Calculated properties

When B2 PtSc [Pm-3m] is calculated with PET-OMat (a learned potential that was trained on PBE), at its own relaxed structure and not DFT's, the volume is 18.1 Å³/atom. Measurements on it find a volume of 17.45 Å³/atom (diffraction).

We ran B3LYP on Ir<sub>2</sub>La [Fd-3m] and found that its volume is 19.8 Å³/atom. In the lab, it shows a volume of 18.92 Å³/atom (diffraction).

When B<sub>8</sub>Ce<sub>15</sub>N<sub>25</sub> [R-3c] is calculated with HSE06, the volume is 12.7 Å³/atom. When it is measured, the volume is 13.38 Å³/atom (diffraction).

We ran rev-vdW-DF2 on K4Si23 [Pm-3n] and found that its volume is 20.3 Å³/atom. Experiment gives it a volume of 20.24 Å³/atom (diffraction).

When α-SnS [Pnma] is calculated with PET-OMATPES (a learned potential that was trained on r2SCAN), at its own relaxed structure and not DFT's, the volume is 25.6 Å³/atom. When it is measured, the volume is 24.31 Å³/atom (diffraction).

When vacancy-ordered double perovskite Rb2SnBr6 [Fm-3m] is calculated with r2SCANh, the volume is 34.5 Å³/atom.

When calcium diiodide [P-3m1] is calculated with MACE-MPA-0 (a learned potential that was trained on PBE), at its own relaxed structure and not DFT's, the volume is 45.5 Å³/atom.

When hexagonal yttrium monoaluminate is calculated with PBEsol, the volume is 11.7 Å³/atom. Experimentally, YAlO3 (P63/mmc) has a volume of 12.34 Å³/atom (diffraction).